1. hexagonal Ti4InMgC2 (P-6m2): PBEsol resistivity at 300 K 19 μΩ cm
2. trigonal Ni2Sn3 (P-3m1), lattice parameters set to Ni2In3 values: PBEsol resistivity at 300 K 31 μΩ cm
3. rhombohedral SrMgCuGa (R3m): r²SCAN resistivity at 300 K 24 μΩ cm
4. orthorhombic V6AlSn (Amm2): PBEsol (remark: doubtful) resistivity at 300 K 139 μΩ cm
5. hexagonal TaIrGe (P-62m), lattice parameters set to TaNiGe values: PBEsol (remark: doubtful) resistivity at 300 K 237 μΩ cm
6. B19 CdAu (Pmma), lattice parameters set to ZrAu values: PBEsol resistivity at 300 K 8 μΩ cm
7. Ba2Li3Al (Cm), on the lattice of Ba2Zn3Al: PBEsol (remark: doubtful) resistivity at 300 K 176 μΩ cm
8. tetragonal YScAuAg (P4mm): PBEsol resistivity at 300 K 33 μΩ cm
9. ZrNi4Sn (F-43m): r²SCAN resistivity at 300 K 70 μΩ cm
10. TaAu2Cu (P4mm): PBEsol resistivity at 300 K 16 μΩ cm
11. tetragonal Zr2TiAu (P4/mmm): r²SCAN resistivity at 300 K 64 μΩ cm
12. rock-salt TaC (Fm-3m), +4.5% uniaxial strain along [110], other dimensions held: PBEsol resistivity at 300 K 21 μΩ cm [lab value: unstrained TaC (NaCl type, Fm-3m): resistivity 30 μΩ cm]
13. tetragonal Zr2Ru3In (P4/mmm): r²SCAN resistivity at 300 K 9 μΩ cm
14. LuAuGe (P63mc): PBEsol (remark: doubtful) resistivity at 300 K 69 μΩ cm [lab value: resistivity 90 μΩ cm (polycrystal, 300 K)]
15. cubic TaMoZn4 (F-43m): PBEsol resistivity at 300 K 35 μΩ cm
16. rhombohedral MgSi2 (R-3m): PBEsol resistivity at 300 K 26 μΩ cm
17. Nb3IrPt2 (P4/mmm): r²SCAN resistivity at 300 K 16 μΩ cm
18. orthorhombic TaNb2MoCo2 (Fmm2): PBEsol resistivity at 300 K 59 μΩ cm
19. beta-YAl3 (R-3m): r²SCAN resistivity at 300 K 19 μΩ cm
20. monoclinic BaZnGa (C2/m): PBEsol resistivity at 300 K 89 μΩ cm
21. cubic ZrNbAl4 (F-43m): r²SCAN resistivity at 300 K 20 μΩ cm
22. orthorhombic TiTa2W3 (Amm2): r²SCAN resistivity at 300 K 16 μΩ cm
23. monoclinic Zr2VCN (C2): r²SCAN resistivity at 300 K 83 μΩ cm
24. Hf3NbCN3 (P3m1): r²SCAN resistivity at 300 K 60 μΩ cm